Calculated properties

DFT-PBEsol predicts that CoB [Pm-3m] (remark: without LO-TO splitting) has a top optical phonon of 370 cm⁻¹. In experiments on unstrained LiZnP (F-43m), the band gap is 2.12 eV (95 K). rev-vdW-DF2 predicts that LiZnP [F-43m] (-1.5% [001] uniaxial strain, lateral dimensions fixed) has a calculated band gap of 1.16 eV. PET-OMat-S (machine-learned potential) gives TaVN$_2$ [P-6m2] a volume of 9.8 Å³ per atom. In experiments on AlPt (P213), the density is 12.8 g/cm³ (X-ray). DFT-PBEsol predicts that CsCl-type AlPt has a density of 12.86 g/cm³, a mean distance to the nearest neighbour of 2.651 Å, a lattice constant a of 3.061 Å and a mean distance from the Al site to its 8 nearest neighbours of 2.651 Å.